{"formula": "HfGeO4 (hafnium germanate)", "sg": "Cmmm", "observed": "HfGeO4 (I41/a): volume = 10.34 Å³/atom (diffraction)", "xc": "MACE-MPA-0+D3(BJ) (machine-learned potential)", "volume per atom [Å³/atom]": 11}